Simulation summary

1. SiO2 (P21), at 8 GPa: HISS calculated smallest direct gap 8.978 eV; vs measured: SiO2 (P42/mnm) at ambient pressure: optical gap 8.75 eV (single crystal, 290 K, optical absorption threshold)
2. rocksalt calcium monotelluride, at a pressure of 1.5 GPa: r²SCAN+rVV10 calculated smallest direct gap 2.973 eV
3. alpha-silver gallate, uniaxially strained by +2% along [112̄0], zero transverse strain: GLLB-SC calculated smallest direct gap 2.755 eV; vs measured: unstrained AgGaO2 (Pna21): band gap 2.2 eV (powder)
4. ordered Mg₀.₂Cd₀.₈O (I4̄), under uniaxial strain of -0.75% in the [001] direction: DFT-HSE06 calculated smallest direct gap 1.635 eV, energy relative to the unstrained cell 0.093 meV/atom, uniaxial stress, positive in tension -0.255 GPa
5. BaCaW₂O₈ (I4̄m2), lattice parameters set to BaSrW₂O₈ values: DSH calculated smallest direct gap 8.389 eV
6. TiS2 (P63mc), +2.4% biaxial strain in the (0001) plane, other dimensions held: HSE12 calculated smallest direct gap 1.551 eV
7. alpha-mercury(II) sulfide: HSE06+D3(BJ) calculated smallest direct gap 2.322 eV; vs measured: band gap 2.1 eV (cinnabar (alpha), direct)
8. In₃AlP₂Sb₂ (Cmm2), lattice parameters set to In₃AlP₂As₂ values: DFT-HSE06 calculated smallest direct gap 1.083 eV